Simulation summary

DFT-PBEsol run on cubic SrTiO3 [Pm-3m], at 4 GPa finished: V/N = 11.6 Å³ per atom; vs measured: SrTiO3 (Pm-3m) at ambient pressure: volume = 11.91 Å³/atom (diffraction)
SevenNet-0+D3(BJ) (machine-learned potential) run on Al3As2Sb [P3m1], -0.5% (0001) biaxial strain finished: V/N = 24.6 Å³ per atom
DFT-r2SCAN run on KAgCl2 [P-3m1] finished: V/N = 25.5 Å³ per atom
DFT (LDA) run on FeAl [Pm-3m], +2.4% biaxial strain in the (001) plane finished: V/N = 11.4 Å³ per atom; vs measured: unstrained FeAl (Pm-3m): volume = 12.32 Å³/atom (diffraction)
DFT-PBE run on O3W [Cmcm], +0.8% (010) biaxial strain finished: V/N = 14.5 Å³ per atom; vs measured: unstrained O3W (P21/c): volume = 13.24 Å³/atom (diffraction)
DFT-PBEsol run on CaHg3 [Pm-3m] finished: V/N = 24.0 Å³ per atom
DFT-r2SCAN run on diamond-cubic Ge [Fd-3m] finished: V/N = 22.9 Å³ per atom; vs measured: volume = 22.64 Å³/atom (298 K, diffraction)
DFT-PBEsol run on L10 MnGa [P4/mmm], +1% biaxial strain in the (001) plane finished: V/N = 13.0 Å³ per atom
RPBE run on Hg3Rb5 [P3m1] finished: V/N = 57.8 Å³ per atom
DFT-PBE run on BaS3Ti [R3m] finished: V/N = 23.0 Å³ per atom; vs measured: BaS3Ti (P63/mmc): volume = 22.92 Å³/atom (diffraction)
MACE-MPA-0 (machine-learned potential) run on Fe2GaO4 [Imma], +0.5% biaxial strain in the (100) plane finished: V/N = 11.4 Å³ per atom
PBE+U run on CaCr2O7Sr2 [Cmcm] finished: V/N = 12.4 Å³ per atom
SevenNet-l3i5+D3(BJ) (machine-learned potential) run on BaO6SrTi2 [P4/mmm], P4/mmm site ordering, fraction of unlike pairs = 33% finished: V/N = 12.4 Å³ per atom
DFT-r2SCAN run on O6Si2Zr [C222] finished: V/N = 17.0 Å³ per atom
LAK run on In5As2Sb3 [I-4m2] finished: V/N = 34.4 Å³ per atom
PET-OMat-S (machine-learned potential) run on TiNb3Ru8Al4 [R-3m], +1.2% biaxial strain in the (0001) plane finished: V/N = 14.9 Å³ per atom
DFT-PBEsol run on Al2As2InP [P3m1] finished: V/N = 23.7 Å³ per atom
PET-MAD-S 1.6 (machine-learned potential) run on MoN2W [P63/mmc], -1.5% (0001) biaxial strain finished: V/N = 9.9 Å³ per atom
DFT-PBE run on Al2NiTa [I-4m2] finished: V/N = 14.8 Å³ per atom
DFT-PBEsol run on VPtTe4 [P2/m], at 8 GPa finished: V/N = 22.2 Å³ per atom
PET-OMat-S (machine-learned potential) run on GeSb2Te4 [I-4m2] finished: V/N = 32.4 Å³ per atom
DFT-r2SCAN run on B4P2AsSb [Pmm2], -1% uniaxial strain along [001] finished: V/N = 13.5 Å³ per atom
PET-OMat-S (machine-learned potential) run on Ge5SiSn2 [R3m] finished: V/N = 26.5 Å³ per atom
PBE+D3(BJ) run on MoS4Sn [Cm], -3% (100) biaxial strain finished: V/N = 19.0 Å³ per atom
SevenNet-0 (machine-learned potential) run on CoGe2Ni3Si2 [Pm] finished: V/N = 12.7 Å³ per atom
DFT-PBE run on hcp Cu, +1.2% (11-20) biaxial strain finished: V/N = 12.0 Å³ per atom; vs measured: unstrained Cu (Fm-3m): volume = 11.81 Å³/atom (diffraction)
SCAN run on In [P6/mmm] finished: V/N = 26.7 Å³ per atom; vs measured: In (I4/mmm): volume = 25.49 Å³/atom (diffraction)
MACE-MPA-0 (machine-learned potential) run on Cr3Si-type PtV3 finished: V/N = 13.9 Å³ per atom; vs measured: volume = 13.89 Å³/atom (diffraction)
SevenNet-0 (machine-learned potential) run on Br3Cs2I3Pb2 [Cmmm] finished: V/N = 48.0 Å³ per atom
SevenNet-0 (machine-learned potential) run on In7N8Y [Cmmm] finished: V/N = 13.3 Å³ per atom
SevenNet-0 (machine-learned potential) run on Ag2FeLuO4 [C2/m] finished: V/N = 14.4 Å³ per atom
MACE-MPA-0+D3(BJ) (machine-learned potential) run on AsGaInN [Cm] finished: V/N = 20.0 Å³ per atom